Calculated properties

Zr₆NiGa₂ (P-62m, no. 189) by r²SCAN => highest mode slope 3.5 cm-1/GPa, highest mode Gruneisen parameter 1.80, least Gruneisen parameter of modes from 50 cm-1 0.1, bulk modulus 113 GPa
Ba₂BiIrO₆ (P-1, no. 2) by r²SCAN => highest mode slope 5.4 cm-1/GPa, highest mode Gruneisen parameter 1.06, least Gruneisen parameter of modes from 50 cm-1 0.13, bulk modulus 137 GPa
Sr3SiO5 (P4/ncc) by r²SCAN => highest mode slope 8.3 cm-1/GPa, highest mode Gruneisen parameter 0.50, bulk modulus 59 GPa
monoclinic Cr₃Se₄ by r²SCAN => highest mode slope 4.0 cm-1/GPa, highest mode Gruneisen parameter 0.99, least Gruneisen parameter of modes from 50 cm-1 0.1, bulk modulus 70 GPa
BaLa₂TiN₄ (Cmcm, no. 63) by r²SCAN => highest mode slope 5.8 cm-1/GPa, highest mode Gruneisen parameter 0.80, least Gruneisen parameter of modes from 50 cm-1 -0.62, bulk modulus 105 GPa
orpiment (diarsenic trisulfide) by r2SCAN+rVV10 => highest mode slope -0.5 cm-1/GPa, highest mode Gruneisen parameter -0.02, least Gruneisen parameter of modes from 50 cm-1 -0.19, bulk modulus 15 GPa; vs experiment: bulk modulus = 13.3 GPa (monoclinic alpha (orpiment), 300 K, high-pressure powder XRD)
Rb2MnF6 (Fm-3m) by r2SCAN+U => highest mode slope 3.7 cm-1/GPa, highest mode Gruneisen parameter 0.13, least Gruneisen parameter of modes from 50 cm-1 0.12, bulk modulus 21 GPa
scheelite-type YVO4 (I41/a) by r²SCAN => highest mode slope 3.6 cm-1/GPa, highest mode Gruneisen parameter 0.65, least Gruneisen parameter of modes from 50 cm-1 -0.25, bulk modulus 155 GPa; vs experiment: bulk modulus = 138 GPa (powder, high-pressure XRD)
Sr₅Sb₃ (P6₃/mcm, no. 193) by r2SCAN+rVV10 => highest mode slope 5.5 cm-1/GPa, highest mode Gruneisen parameter 1.10, least Gruneisen parameter of modes from 50 cm-1 0.1, bulk modulus 32 GPa
trigonal caesium antimony chloride (P-3m1, no. 164) by r2SCAN+rVV10 => highest mode slope 7.2 cm-1/GPa, highest mode Gruneisen parameter 0.38, least Gruneisen parameter of modes from 50 cm-1 0.24, bulk modulus 16 GPa
magnesium hydrogen selenite (P2₁/c, no. 14) by r²SCAN => highest mode slope -58.4 cm-1/GPa, highest mode Gruneisen parameter -0.82, least Gruneisen parameter of modes from 50 cm-1 -0.96, bulk modulus 42 GPa
pyrochlore gadolinium stannate by r²SCAN => highest mode slope 5.3 cm-1/GPa, highest mode Gruneisen parameter 1.34, least Gruneisen parameter of modes from 50 cm-1 0.69, bulk modulus 185 GPa; vs experiment: bulk modulus = 192.8 GPa (powder, ultrasonic resonance)